Simulation summary

Formula	Space group	Case	Method	Remark	Result	experimental value
Ga4AlAs5	I-4	+1.5% biaxial strain in the (001) plane	HSE06@PBE	-	calculated smallest direct gap 1.278 eV	Al0.2Ga0.8As (alloy, F-43m): band gap 1.76 eV (film, low temperature, -400 mV bias, photocurrent onset)
TiCo6Si5	Cmmm	-	HSE06	-	formation energy -0.46 eV/atom	-
Ca2TiRh3	R-3m	+3.6% biaxial strain in the (11-20) plane	PBEsol	-	density of states within about 0.2 eV of the Fermi level 0.907 states/eV per atom; energy relative to the unstrained cell 27.06 meV/atom; mean in-plane stress, positive in tension 6.666 GPa	-
Sb₂Te₃	P-3m1	ε_[1-100] = +2%, uniaxial	M05-2X	doubtful	calculated band gap 2.39 eV	unstrained Sb2Te3 (R-3m): band gap 0.28 eV